Calculated properties

compound, theory, longitudinal speed of sound in a polycrystal [km/s], transverse speed of sound in a polycrystal [km/s], elastic Debye temperature [K], experimental value
face-centered cubic Ti, PET-OMat-S (machine-learned potential), 5.320, 2.724, 351.7, "Ti (P63/mmc): longitudinal speed of sound 6.07 km/s (polycrystal, 295 K), transverse speed of sound 3.1 km/s (isotropic), Debye temperature 425 K (calorimetric, from low-temperature specific heat, critically selected value)"